Calculated properties

monoclinic HNaTe (P21/m, #11); r²SCAN; volume: 24.1 Å³ per atom
LiMg2B4 (Immm); r²SCAN; volume: 10.9 Å³ per atom
tetragonal Cu2HgI4 (copper mercury iodide) (P-42m, #111); r²SCAN; volume: 33.6 Å³ per atom; vs measured: volume 32.40 Å³/atom (diffraction)
cassiterite (O2Sn); HSE06; calculated least direct gap: 2.84 eV; vs measured: band gap 3.6 eV (tetragonal)
orthorhombic Ti2MoB4 (titanium molybdenum boride) (Imm2, #44); r²SCAN; density: 5.86 g/cm³; energy above competing phases: 13 meV/atom; cohesive energy: 6.62 eV/atom; states at Fermi level: 0.09 per eV per atom
cubic LiSbZn; r²SCAN; hole mass in the heaviest direction: 0.26 mₑ; holes' distance to the next band at their edge: 0.00 eV; electrons' least distance to the next band, among the states near their edge: 0.18 eV; holes' least distance to the next band, among the states near their edge: 0.00 eV; distance from the electrons' edge to the other spin's: 0.00 eV; distance from the holes' edge to the other spin's: 0.00 eV
tetragonal BiTh2N2 (bismuth thorium nitride) (I4/mmm, #139); PBEsol; volume: 22.6 Å³ per atom; vs measured: volume 22.62 Å³/atom (diffraction)
hexagonal LaB2 (lanthanum boride) (P6/mmm, #191); PBEsol; calculated band gap: 0.00 eV
tetragonal MgNi intermetallic (P4/mmm, #123); r²SCAN; magnetic moment: 0.00 μB per atom
cubic OSeZr (P213, #198); DD-r2SCANH with spin-orbit coupling; calculated band gap: 2.95 eV
orthorhombic PbLaCuS3 (lead lanthanum copper sulfide) (Cmcm, #63); r2SCAN+rVV10 (remark: without LO-TO splitting); highest zone-center phonon: 292 cm⁻¹
triclinic Br2NbO2 (P-1, #2); r2SCAN+rVV10; density: 4.67 g/cm³; energy above competing phases: 23 meV/atom; cohesive energy: 4.96 eV/atom